Computed values

According to rVV10, LaHI$_2$ (No. 194) (remark: without LO-TO splitting) has a highest-frequency Γ mode without LO–TO splitting of 868 cm⁻¹. According to HSE, FeBe3 (P4/mmm) (-0.8% uniaxial strain along [110]) (remark: not the ground state; doubtful: it relaxed to a cell whose proportions differ from the given one's by over 8%) has a computed E$_g$ of 0.00 eV. According to PET-OMat-S (machine-learned potential), KHS (P21/m) has a mean atomic volume of 24.1 A^3/atom. According to revTPSS, PdSn2 (Fm-3m) (+3% uniaxial strain along [001]) (remark: doubtful) has a strain energy of 2.828 meV/atom. According to rVV10, Zr$_5$VC$_6$ (No. 164) (on the lattice of Ta5VC6) has a computed E$_g$ of 0.00 eV. At the r2SCAN+D3(BJ) level, Ba$_2$CaO$_3$ (No. 15) (remark: doubtful: it includes the strain energy of another functional's geometry) shows a ΔH$_f$ of -2.83 eV/atom. According to HSE, TiN (No. 189) has a computed E$_g$ of 0.00 eV. As measured, TiN (rock-salt (B1), Fm-3m) has a band gap of 0 eV (a metal, no gap). According to GGA-PBEsol, ZrNbSb (I4/mmm) (-2% biaxial strain in the (100) plane) has a mean atomic volume of 20.4 A^3/atom. According to HSE, Hg$_3$ZnS$_2$Se$_2$ (No. 35) has a mean atomic volume of 26.1 A^3/atom. At the r²SCAN level, Sr2Mg3O5 (Immm) shows a Debye temperature from elastic constants of 568.4 K. At the MS-B86bl level, rhombohedral BiFeO$_3$ (No. 161) (+1% biaxial strain in the (10-10) plane) shows a computed E$_g$ of 1.61 eV. At the SevenNet-l3i5 (machine-learned potential) level, Y3Sc2Al2N7 (I4/mmm) (remark: without LO-TO splitting) shows a highest-frequency Γ mode without LO–TO splitting of 801 cm⁻¹. According to HSE, GdTaO4 (P2/c) (-1% biaxial strain in the (001) plane) has a net magnetization of 1.17 Bohr magnetons per atom. Experimentally, unstrained GdTaO4 (C2/c) has a saturation moment per atom of 1.147 μB (powder, saturating magnetisation at 2 K and 9 T). According to TPSS, ScInAlN$_3$ (No. 156) (-2.25% uniaxial strain along [1-100]) has a mean atomic volume of 10.8 A^3/atom. According to r2SCAN+D4, Na$_2$LaTlI$_6$ (No. 146) has a computed E$_g$ of 3.17 eV. According to HSE06+D3(BJ), Sb$_3$AlSe$_2$S$_2$Te$_2$ (No. 8) has a computed E$_g$ of 1.14 eV.